| formula | symmetry | case | theory | volume [Å³ per atom] | observed |
|---|---|---|---|---|---|
| Ga10CoHo2 | I4/mmm | - | PBE | 18.8 | - |
| Cu2O | Pn-3m | +0.8% biaxial strain in the (001) plane | CHGNet 0.3.0 (machine-learned potential) | 13.1 | unstrained Cu2O (Pn-3m): volume = 12.96 Å³/atom (diffraction) |
| SnHf<sub>2</sub>GeO<sub>8</sub> | Cmmm, #65 | - | PET-MAD-S 1.6 (machine-learned potential) | 11.6 | - |
| Ta<sub>4</sub>Ge<sub>3</sub>C | P-43m, #215 | - | LDA | 20.3 | - |
| HgCdSe<sub>2</sub> | P-4m2, #115 | at 2 GPa | PBEsol | 28.1 | - |
| NbTiVO<sub>6</sub> | Cm, #8 | +3% biaxial strain in the (001) plane | MACE-MPA-0 (machine-learned potential) | 12.4 | - |
| ReW<sub>3</sub>S<sub>4</sub>Se<sub>4</sub> | P3m1, #156 | +2% biaxial strain in the (0001) plane | rev-vdW-DF2 | 19.8 | - |
| TaTiCSi | R3m, #160 | at 4.5 GPa | SevenNet-l3i5 (machine-learned potential) | 13.0 | - |